Calculated properties

monoclinic Cd2Hg2STe3 (Pm, No. 6) by PBE+D3(BJ) -> volume 32 Å³ per atom
trigonal Na2PdC2 (P-3m1, No. 164), at 10 GPa by DFT (r2SCAN) -> effective mass of electrons 0.19 m_e
cubic Sc3BSn (Pm-3m, No. 221) by DFT-PBE -> volume 20 Å³ per atom; vs observed: volume 19.10 Å³/atom (diffraction)
orthorhombic Pb2SbTaO6 (Amm2, No. 38) by HSE06@PBE -> computed smallest valence-to-conduction band gap at the same k-point 1.797 eV
Mo3InS3 (P63/m) by DFT (r2SCAN) -> VRH shear modulus G 19.95 GPa, aggregate Young's modulus Y (VRH) 51.45 GPa, second-order elastic constant C11 35.76 GPa, second-order elastic constant C12 20.17 GPa, second-order elastic constant C13 20.60 GPa, second-order elastic constant C33 288.4 GPa
tetragonal CrFeGa2 (P4/mmm, No. 123), +0.8% [110] uniaxial strain by DFT-PBE -> unit cell dimension a 2.994 Å, length of lattice vector c 5.991 Å, density 7.647 g/cm³, average distance from each atom to its closest neighbor 2.551 Å, shortest Cr–X distance (X in the first shell) 2.666 Å, maximum first-shell bond length around chromium 2.995 Å
tetragonal SnGeSi6 (P-42m, No. 111) by DFT (r2SCAN) -> volume 22 Å³ per atom
tetragonal Mg2ZrHfO6 (P4/mmm, No. 123) by DFT-PBE (remark: without LO-TO splitting) -> maximum zone-center phonon frequency (no LO-TO splitting) 875 1/cm
P, sheet, uniaxial strain ε_xx = +1.6%, x ∥ shortest lattice vector by DFT (r2SCAN) -> computed E_gap 0.9 eV
trigonal Au5CuSn6 (P-3m1, No. 164) by DFT (r2SCAN) -> computed E_gap 0.0 eV
monoclinic Sc2InAlN4 (P2/m, No. 10) by SevenNet-l3i5 (machine-learned potential) -> minimum optical phonon frequency ω_min at the Γ point (imaginary modes negative) 90.79 1/cm
delta′-LiAl3 (Pm-3m, No. 221), [001]–[110] shear strain: +6.75% by r2SCAN+D3(BJ)-ATM -> DOS within ~0.2 eV of E_F 0.296 states/eV per atom, E_strained − E_unstrained 12.31 meV per atom, σ_shear 3.504 GPa
tetragonal KYCr2O6 (P4/mmm, No. 123) by PET-OMat-S (machine-learned potential) -> second-order elastic constant C44 89.23 GPa
InSe, sheet, +1% in-plane biaxial strain by PBE0@PBE -> ionization potential 6.7 eV
cubic VO (Pm-3m, No. 221), using the NbO cell parameters by r2SCAN+rVV10 -> computed E_gap 0.0 eV
monoclinic TaTi2SnSe8 (P2/m, No. 10), at 2 GPa by r2SCAN+D3(BJ) -> unit cell dimension a 6.395 Å, cell length b 3.564 Å, length of lattice vector c 11.75 Å, density 6.369 g/cm³, average distance from each atom to its closest neighbor 2.571 Å, shortest Ta–X distance (X in the first shell) 2.563 Å
monoclinic LaNbO4 (P2/c, No. 13) by WC -> formation energy from the elements -3.2 eV per atom
orthorhombic Cd2NbC2 (Imm2, No. 44) by DFT-PBEsol -> DOS within ~0.2 eV of E_F 0.489 states/eV per atom
trigonal Au2Ga2SSe3 (P3m1, No. 156) by DFT (LDA) -> volume 22 Å³ per atom
orthorhombic Ti4Ta4CN7 (Amm2, No. 38) by DFT-PBEsol -> density 10.61 g/cm³, average distance from each atom to its closest neighbor 2.120 Å, unit cell dimension a 4.287 Å, cell length b 8.652 Å, length of lattice vector c 8.649 Å, avg. NN distance at the Ta site (6 neighbors) 2.165 Å
tetragonal MgLa6Al (P4/mmm, No. 123), +1% [001] uniaxial strain by DFT-PBEsol -> unit cell dimension a 4.936 Å, length of lattice vector c 9.997 Å, density 6.031 g/cm³, average distance from each atom to its closest neighbor 3.460 Å, shortest Mg–X distance (X in the first shell) 3.490 Å, maximum first-shell bond length around magnesium 3.576 Å
MgSnS2 (P4mm) by optB86b-vdW -> effective mass of electrons 0.37 m_e
rhombohedral ZrTa2Nb2N5 (R3m, No. 160) by DFT (r2SCAN) -> computed E_gap 0.0 eV
monoclinic Hg6Sn2Se7Te (Pm, No. 6) by DFT (r2SCAN) (remark: doubtful: it includes the strain energy of another functional's geometry) -> formation energy from the elements -0.2 eV per atom